First-principles data

crystal & space group & method & remark & formation energy [eV atom⁻¹] & expt. \\
\hline
α-Al2O3 & R-3c & LDA & - & -3.4 & formation enthalpy -1675.7 kJ/mol (α) \\
full-Heusler Ni$_{2}$HfSn & Fm$\bar{3}$m & r2SCAN & - & -0.5 & - \\
trinickel phosphide (Ni$_{3}$P) & I$\bar{4}$ & PBEsol & - & -0.5 & formation enthalpy -52.57 kcal/mol (298 K) \\
spinel ZnCr2S4 & Fd-3m & PBE+D3 & D3 may have made this false & -0.9 & - \\
thallium bismuth telluride (TlBiTe$_{2}$) & R$\bar{3}$m & r²SCAN+D4 & - & -0.4 & - \\
K$_{2}$ZnSn$_{2}$Se$_{6}$ & P4/ncc & vdW-DF3-opt2 & - & -0.7 & - \\
ytterbium(II) chloride (YbCl$_{2}$) & Pbca & PBE & - & -2.3 & formation enthalpy -800 kJ/mol, or -2.76 eV/atom (298 K) \\
thorium disilicide (ThSi$_{2}$) & P6/mmm & r²SCAN+rVV10, corrected for spin-orbit coupling & - & -0.6 & formation enthalpy -174.1 kJ/mol (hexagonal, 298 K) \\
Bi$_{2}$CdS$_{4}$ & C2/m & LAK & - & -0.5 & - \\
quartz-type gallium orthoarsenate & - & BEEF-vdW & - & -1.5 & formation enthalpy -240.6 kcal/mol (298 K) \\
molybdenum pentafluoride (MoF$_{5}$) & C2/m & vdW-DF3-opt2 & - & -2.6 & formation enthalpy -1387 kJ/mol (alkaline hydrolysis calorimetry) \\
cubic pyrochlore silver antimonate & - & SCAN & - & -1.1 & - \\
rhodium sesquioxide (Rh$_{2}$O$_{3}$) & R$\bar{3}$c & BEEF-vdW, with its ensemble's spread & - & -0.7 & Rh2O3 (phase not stated): formation enthalpy -91.5 kcal/mol (298 K) \\
Pb2O3 & P21/c & PBEsol & - & -1.0 & formation enthalpy -491.7 kJ/mol (298 K) \\
orthorhombic palladium diselenide & - & PBE & - & -0.3 & - \\
CaTe$_{2}$O$_{5}$ & P2$_{1}$/c & PBE & - & -1.6 & - \\